compound & symmetry & case & functional & remark & result & measured \\
\hline
vacancy-ordered double perovskite cesium hexachlorostannate(IV) & - & Te incorporated on the Sn sublattice, 1/4 substitution & RPBE+D3 & - & calculated largest energy gap near the Fermi level 2.452 eV; calculated energy of the lowest unoccupied state relative to the highest occupied state 2.452 eV & undoped Cs2SnCl6 (cubic vacancy-ordered perovskite, Fm-3m): optical gap 4.4 eV (powder, optical absorption) \\
Zn2MgO3 & P3m1 & - & PBEsol & - & calculated largest energy gap near the Fermi level 1.335 eV; calculated energy of the lowest unoccupied state relative to the highest occupied state 1.335 eV & Zn2MgO3 (alloy, P63mc): band gap 3.99 eV (film, optical transmission) \\
GaAlN2 & Cm & neutral Ga vacancy (site 1 of 3), 36-atom cell & PBEsol & - & calculated largest energy gap near the Fermi level 2.228 eV; calculated energy of the lowest unoccupied state relative to the highest occupied state 0.169 eV & - \\
MnCs2Te2 & C2/c & neutral interstitial H, 30-atom supercell & HSEsol & - & calculated largest energy gap near the Fermi level 2.051 eV; calculated energy of the lowest unoccupied state relative to the highest occupied state 2.051 eV; cell spin magnetic moment 1 μ_B; max. atomic spin moment m_s 4.418 μ_B & - \\
C & Fd-3m & B substituting for C, 1 in 54 & GFN1-xTB (tight binding) & - & calculated largest energy gap near the Fermi level 5.894 eV; calculated energy of the lowest unoccupied state relative to the highest occupied state 0.000 eV & undoped C (diamond, Fd-3m): band gap 5.5 eV (300 K) \\
SnGe3SSe3 & R3m & neutral Ge-site vacancy (next to 3 S and 3 Se), 32-atom supercell & PBEsol & - & calculated largest energy gap near the Fermi level 0.418 eV; calculated energy of the lowest unoccupied state relative to the highest occupied state 0.000 eV & - \\
bismuth telluride chloride (BiTeCl) & P63mc & neutral Cl interstitial, +1.6% biaxial strain in the (0001) plane of the ordered structure, 24-atom supercell & PBE+D3(BJ) & doubtful: the moment doesn't fit the electron count, so bands are partly filled on this k-mesh & calculated largest energy gap near the Fermi level 0.674 eV; calculated energy of the lowest unoccupied state relative to the highest occupied state 0.000 eV & BiTeCl (P63mc): band gap 0.77 eV (an absorption edge that doping may raise slightly, at 5 K, by infrared transmission, on thin flakes) \\
elemental silicon (Si) & - & - & r²SCAN & - & calculated largest energy gap near the Fermi level 0.763 eV; calculated energy of the lowest unoccupied state relative to the highest occupied state 0.763 eV & band gap 1.12 eV (adamantine, 300 K) \\
Zr2TiSnN4Cl4 & Fmm2 & - & HSEsol & - & calculated largest energy gap near the Fermi level 2.296 eV; calculated energy of the lowest unoccupied state relative to the highest occupied state 2.296 eV & - \\
HfSiC2 & R3m & P incorporated on the C sublattice (next to 3 Hf and 1 Si), doped with 7.14% phosphorus, biaxially strained by +2.25% in the ordered crystal's own (0001) plane & r²SCAN & - & calculated largest energy gap near the Fermi level 0.810 eV; calculated energy of the lowest unoccupied state relative to the highest occupied state 0.112 eV & - \\
WSSe & P-3m1 & neutral Se vacancy, 24-atom cell & GFN1-xTB (tight binding) & - & calculated largest energy gap near the Fermi level 0.244 eV; calculated energy of the lowest unoccupied state relative to the highest occupied state 0.244 eV & WSSe (P3m1): optical gap 1.84 eV (film, 1 layer, photoluminescence band centre) \\
PbSi4C5 & I-4 & neutral Si vacancy, 30-atom cell & PBE & - & calculated largest energy gap near the Fermi level 0.802 eV & - \\